Computed values

Compound, Space group, Case, Theory, Volume [Å³/atom], measured
bismuth orthovanadate, C2, -, r²SCANh, 15, BiVO4 (Pbcn): volume = 13.51 Å³/atom (diffraction)
Ta5Sc, P-62m, -, r2SCAN, 19, -
Al6RuNiRh4, I4/mmm, -, PBEsol, 13, -
ReCaF6, R-3, "biaxial ε_∥ = +1%, (11-20) plane", HSE06, 19, -
ScSbSe, P4/nmm, uniaxial strain ε = +1.5% along [001], HISS+SOC, 24, -
SnCd2Se2Te, C2/m, -, r2SCAN, 26, -
Ag5Si, Amm2, -, MS-B86bl, 17, -
Mg2BN2Cl, C2/c, -, PBEsol0, 15, Mg2BN2Cl (Pbca): volume = 14.26 Å³/atom (diffraction)
cubic Pt3Zr, -, "biaxial ε_∥ = -1.5%, (001) plane", LDA, 15, unstrained Pt3Zr (Pm-3m): volume = 15.88 Å³/atom (diffraction)
sinoite (disilicon dinitride oxide), -, -, r2SCAN, 12, volume = 11.76 Å³/atom (diffraction)
Cd2MgS3, I-4m2, uniaxial strain ε = +1% along [001], LDA, 23, -
MgAl2O4, Cmcm, +0.5% uniaxial strain along [001], TM, 9, unstrained MgAl2O4 (Fd-3m): volume = 9.45 Å³/atom (diffraction)